Calculated properties

With HSE06+D3(BJ), we obtain for monoclinic As2Se3 (space group P21/c) (-1% uniaxial strain along [001]) (remark: without LO-TO splitting) a top optical phonon of 294 cm⁻¹. Calculations on SrAg2SiS4 (space group No. 23) with DFT (r2SCAN) (remark: without LO-TO splitting) yield a top optical phonon of 512 cm⁻¹. Calculations on SrPd2Ga (space group No. 166) with DFT-PBEsol (remark: without LO-TO splitting) yield a top optical phonon of 209 cm⁻¹. Calculations on ordered CdS0.25Te0.75 (space group No. 25) with DFT (r2SCAN) (remark: without LO-TO splitting) yield a top optical phonon of 252 cm⁻¹. With DFT-PBEsol, we obtain for moncheite (platinum ditelluride) (remark: without LO-TO splitting) a top optical phonon of 170 cm⁻¹. With WC, we obtain for RbBrF6 (rubidium hexafluoridobromate(V)) (space group No. 166) (+1.5% (10-10) biaxial strain) (remark: without LO-TO splitting) a top optical phonon of 536 cm⁻¹. As measured, unstrained RbBrF6 (R-3) has a highest zone-centre phonon of 564 cm⁻¹ (powder, Raman spectroscopy at room temperature). With HSE06+D3, we obtain for O1-nickel(IV) oxide (-1.6% [1-100] uniaxial strain) (remark: without LO-TO splitting) a top optical phonon of 718 cm⁻¹. Calculations on In2AlN3 (space group No. 156) (-2% (0001) biaxial strain) with DFT (r2SCAN) (remark: without LO-TO splitting) yield a top optical phonon of 774 cm⁻¹. With DFT-PBEsol, we obtain for SrLaGe4 (space group No. 119) (remark: without LO-TO splitting) a top optical phonon of 254 cm⁻¹. Calculations on AlB6N4P3 (space group R3m) (-1.5% biaxial strain in the (0001) plane) with DFT-PBEsol (remark: without LO-TO splitting) yield a top optical phonon of 1121 cm⁻¹. With HSE12s, we obtain for Fe3Al (triiron aluminide) (space group No. 225) (+1% (001) biaxial strain) (remark: doubtful: the cells may be in different spin or electronic states, so their differences needn't come from the stated change; without LO-TO splitting) a top optical phonon of 351 cm⁻¹. Calculations on SrHfO3 (strontium hafnium oxide) (space group No. 167) with DFT (r2SCAN) (remark: without LO-TO splitting) yield a top optical phonon of 825 cm⁻¹.